First-principles data

As measured, unstrained GaP (F-43m) has a Poisson's ratio of 0.244 (isotropic average of measured elastic constants), a longitudinal speed of sound of 6.32 km/s (298 K), a transverse speed of sound of 3.75 km/s and a Debye temperature of 446 K (300 K).
Task: estimate the PBEsol result for zinc-blende gallium monophosphide (-1% biaxial strain in the (001) plane).
Answer: ν (Hill average) 0.251, longitudinal wave speed cL in a polycrystal 6.181 km/s, S-wave velocity of the polycrystalline material 3.562 km/s and θD from elastic constants 434.8 K